Calculated properties

L12 CrPt3 in Pm-3m | r2SCAN | unit-cell parameter a 3.900 Å [measured: a = 3.874 Å (quoted Cr-Cr distance along the cube edge)]
UO2 in Fm-3m | PBE | unit-cell parameter a 5.423 Å [measured: a = 5.449 Å (uraninite)]
Be3Al2Si6O18 in P6/mcc | LDA | unit-cell parameter a 9.157 Å | unit cell dimension c 9.180 Å [measured: a = 9.21, c = 9.17 Å (beryl, emerald variety)]
monoclinic KOH (potassium hydroxide) in P2$_1$/c | optB86b-vdW | unit-cell parameter a 5.591 Å | length of lattice vector b 3.947 Å | unit cell dimension c 7.850 Å | β angle 110.85 deg [measured: a = 5.947 Å (77 K, neutron powder diffraction, on the paper's own axes)]
BaV2O6·H2O in P212121 | PBE | unit-cell parameter a 7.456 Å | length of lattice vector b 9.079 Å | unit cell dimension c 10.279 Å
cubic Fe$_2$GeO$_4$ (iron orthogermanate) in Fd$\bar{3}$m | r2SCAN+rVV10 | unit-cell parameter a 8.358 Å [measured: a = 8.411 Å (spinel)]
TlSe-type thallium indium ditelluride | rev-vdW-DF2 | unit-cell parameter a 8.530 Å | unit cell dimension c 7.243 Å [measured: a = 8.494 Å]
cubic Cd$_4$As$_2$Br$_3$ in Pa$\bar{3}$ | vdW-DF-cx | unit-cell parameter a 12.602 Å [measured: a = 12.625 Å (150 K, diffraction)]
CuAu-type NbIr | SCAN | unit-cell parameter a 2.848 Å | unit cell dimension c 3.847 Å [measured: a = 2.848, c = 3.863 Å (diffraction)]
monoclinic Tl$_2$BiP$_2$S$_7$ in C2/c | B3LYP (remark: it relaxed far from the starting structure) | unit-cell parameter a 24.211 Å | length of lattice vector b 7.007 Å | unit cell dimension c 20.071 Å | β angle 119.72 deg
NaB15 in Imma | vdW-DF2 | unit-cell parameter a 5.871 Å | length of lattice vector b 10.301 Å | unit cell dimension c 8.545 Å [measured: a = 5.847, b = 10.298, c = 8.415 Å (diffraction, on the paper's own axes)]
CsCl-type YMg | PBEsol | unit-cell parameter a 3.759 Å [measured: a = 3.76 Å (CsCl type)]